{"formula": "monoclinic TaNbTiVO8", "sg": "Cm", "xc": "rev-vdW-DF2", "calculated band gap Eg [eV]": 0.00}
{"formula": "hexagonal NbP", "sg": "P-6m2", "case": "(11-20) face, 10.0 Å film", "xc": "DFT (LDA)", "density of states N(E) averaged over approximately EF ± 0.2 eV [states/eV per atom]": 0.595}
{"formula": "3R-MoSe2", "sg": "R3m", "case": "free-standing 2D crystal, 1 layer", "xc": "HSE06@PBE", "remark": "doubtful: the step to a band edge, which was taken from another method's bands, may not hold here", "ionization potential [eV]": 5.46}
{"formula": "monoclinic Cd3Se2S", "sg": "Cc", "xc": "r²SCANh", "remark": "doubtful: it includes the strain energy of another functional's geometry", "formation energy referenced to the F-43m phases of CdSe and CdS [meV per atom]": 2.719}
{"formula": "BiSb3Se3Te3", "sg": "Cm", "case": "sheet, 1 layer", "xc": "DFT (LDA)", "ionization potential [eV]": 5.35}
{"formula": "hexagonal NbSe2", "sg": "P6_3/mmc", "case": "free-standing 2D crystal, 2 layers", "xc": "optB88-vdW", "work function φ [eV]": 5.72, "expt.": "NbSe2 (P63/mmc): work function 5.9 eV"}
{"formula": "tetragonal LaPt2Si2", "sg": "P4/nmm", "case": "(110) face, 4.3 Å film", "xc": "PET-MAD-S 1.6 (machine-learned potential)", "surface energy σ [J m⁻²]": 1.28}
{"formula": "hexagonal Zr3Cu4Pb2", "sg": "P-62m", "xc": "optB88-vdW", "formation energy per atom [eV/atom]": -0.05}
{"formula": "CuGaI4", "sg": "I-4", "case": "Zn substituting for Cu, 1 in 5", "xc": "DFT (PBEsol)", "a-axis length [angstrom]": 6.045, "lattice parameter c [angstrom]": 11.55, "mean dopant-site bond length (CN = 4) [angstrom]": 2.614, "per-atom volume change ΔV/V0 [%]": -1.091}
{"formula": "rhombohedral Ge2MnTe4", "sg": "R3m", "case": "free-standing 2D crystal, 1 layer", "xc": "DFT (LDA)", "calculated band gap Eg [eV]": 0.00}
{"formula": "Ba7Ga4As9", "sg": "Pmmn", "case": "Sr substituting for Ba (10-fold site), 1 in 14", "xc": "DFT (PBEsol)", "density of states N(E) averaged over approximately EF ± 0.4 eV [states/eV per atom]": 0.081}
{"formula": "rhombohedral LiGaTe2", "sg": "R3m", "case": "(11-20) face, 8.7 Å film", "xc": "optB86b-vdW", "ionization potential [eV]": 5.38}
{"formula": "rhombohedral InScGa2O6", "sg": "R3", "case": "Al_Sc center, 1 in 4", "xc": "MACE-MPA-0 (machine-learned potential)", "substitution energy [eV]": 1.54}
{"formula": "Li2GaPTe", "sg": "P4/mmm", "case": "(110) surface, 5.0 Å film", "xc": "DFT (PBEsol)", "surface energy σ [J m⁻²]": 0.39}
{"formula": "rhombohedral Zr2Co2BiSb", "sg": "R3m", "case": "Sn_Bi center, 1 in 4", "xc": "DFT (PBE)", "a-axis length [angstrom]": 4.342, "lattice parameter c [angstrom]": 21.38, "mean dopant-site bond length (CN = 4) [angstrom]": 2.673, "per-atom volume change ΔV/V0 [%]": -0.440}
{"formula": "Zr2CAl MAX phase", "sg": "P6_3/mmc", "case": "(10-10) face, 8.5 Å film", "xc": "PET-OMAD-S (machine-learned potential)", "surface energy σ [J m⁻²]": 2.12}
{"formula": "Ni", "case": "(111) face, 10.2 Å film", "xc": "DFT (PBE)", "average nearest-neighbour interatomic distance [angstrom]": 2.470, "height difference between the highest and lowest nuclei in the film [angstrom]": 8.066, "shortest nearest-neighbor distance [angstrom]": 2.466}
{"formula": "CdI2-type SnSe2", "case": "free-standing 2D crystal, 3 layers", "xc": "DFT (LDA)", "ionization potential [eV]": 5.95}
{"formula": "orthorhombic PdPtSiGe", "sg": "Pmc2_1", "xc": "DFT (PBEsol)", "calculated density [g/cm3]": 10.87, "average nearest-neighbour interatomic distance [angstrom]": 2.456, "a-axis length [angstrom]": 3.601, "b lattice parameter [angstrom]": 6.079, "lattice parameter c [angstrom]": 5.616, "mean nearest-neighbour (NN) distance of germanium for a coordination number of 6 [angstrom]": 2.545}
{"formula": "monoclinic Ti3Sn2Sb2", "sg": "C2/m", "xc": "PET-OMat-S (machine-learned potential)", "formation energy per atom [eV/atom]": -0.22}
{"formula": "monoclinic Ti4AlSi4Ge3", "sg": "C2", "xc": "PW91", "volume [Å³/atom]": 15.3}
{"formula": "tetragonal RbZn4As3", "sg": "P4/mmm", "xc": "DFT (PBE)", "calculated energy gap between occupied and unoccupied states [eV]": 0.000}
{"formula": "trigonal CdGeN2", "sg": "P3m1", "xc": "PET-OMat-S (machine-learned potential)", "remark": "without LO-TO splitting", "top zone-centre optical mode [cm-1]": 795}
{"formula": "HfTiS4", "sg": "Cmmm", "case": "Zr substituting for Hf, 1 in 4", "xc": "DFT (r2SCAN)", "substitution energy [eV]": 0.08}
{"formula": "trigonal TaNbN", "sg": "P3m1", "xc": "SevenNet-0 (machine-learned potential)", "volume [Å³/atom]": 13.7}
{"formula": "A15 Mo3Ga", "case": "neutral V_Mo center, 32-atom cell, Ga-rich", "xc": "DFT (PBE)", "defect formation enthalpy ΔHf [eV]": 2.72}
{"formula": "Au3Cd", "sg": "Pm-3m", "xc": "PET-MAD-S 1.6 (machine-learned potential)", "volume [Å³/atom]": 18.2, "expt.": "Au3Cd (P4/mmm): volume 17.46 Å³/atom (diffraction)"}
{"formula": "monoclinic CdZn3SO3", "sg": "Pm", "case": "Ag_Cd center, under +1.5% of biaxial strain in the (001) plane (on the ordered crystal's own axes), 1 in 4", "xc": "r²SCAN+D4", "total spin moment ms of the cell [μB]": 1, "largest atomic spin magnetic moment [μB]": 0.298}
{"formula": "tetragonal Zr2CuSe4", "sg": "I4_1/amd", "case": "neutral Cu_Se center, 28-atom cell", "xc": "DFT (PBEsol)", "density of states N(E) averaged over approximately EF ± 0.4 eV [states/eV per atom]": 0.427}
{"formula": "trigonal CdHg2Se3", "sg": "P3m1", "case": "(11-20) face, 8.7 Å film", "xc": "DFT (PBEsol)", "average nearest-neighbour interatomic distance [angstrom]": 2.592, "height difference between the highest and lowest nuclei in the film [angstrom]": 7.026, "shortest nearest-neighbor distance [angstrom]": 2.585}
{"formula": "Ti2VCN2", "sg": "P3m1", "case": "neutral Ti vacancy (next to 6 N), 24-atom cell, from the pure elements", "xc": "DFT (LDA)", "remark": "doubtful: it includes the strain energy of another functional's geometry", "defect formation enthalpy ΔHf [eV]": 4.39}
{"formula": "orthorhombic ordered Sn0.25Si0.75O2", "sg": "Immm", "case": "neutral V_O center (site 2 of 3), 36-atom cell", "xc": "DFT (PBEsol)", "calculated widest gap in the density of states around EF [eV]": 2.979, "calculated energy gap between occupied and unoccupied states [eV]": 2.979}